PBEsol gives VRhZn in P4/nmm (-2% (001) biaxial strain) (remark: without LO-TO splitting) a highest phonon wavenumber at q = 0 (without LO–TO splitting) of 350 cm-1.

r2SCAN predicts that RbScC2S5O in P1 has a m_h* (harmonic average over directions) of 1.420 m₀ and a Γ-point frequency of the computational cell's topmost phonon branch of 1369 cm-1.

PET-OMAD-S (machine-learned potential) gives Sc6GaN7 in I4/mmm a ΔH_f of -1.80 eV per atom.

SevenNet-0 (machine-learned potential) predicts that Hg2SnGeP4 in I-4 (on the lattice of Hg2SnGeAs4) has a lowest ω_opt(Γ) (< 0 if imaginary) of 23.14 cm-1.

PBEsol predicts that ZnO in I4/m has a volume of 14.0 Å³ per atom. Experiment gives ZnO (P63mc) a volume of 11.90 Å³/atom (293 K, diffraction).

HSE06+D3 predicts that Ca2Ga2S5 in P-3m1 has a theoretical smallest direct gap of 1.773 eV.

r2SCAN predicts that Ba4Ge2SeS7 in P1 has a mass density of 4.155 g/cm³, an average nearest-neighbour interatomic distance of 2.490 Å, a lattice parameter a of 6.802 Å, a cell parameter along the b axis of 6.912 Å, a unit-cell edge length c of 8.972 Å and an avg. distance from Ge to its 4 NNs of 2.230 Å.

HSE06 predicts that Ta5W in P4/mmm has a volume of 17.7 Å³ per atom.